First-principles data

UCoGa5 (P4/mmm)
functional: r²SCAN
unit-cell edge length a: 4.202 Å
unit-cell parameter c: 6.627 Å
experimental value: a = 4.236, c = 6.728 Å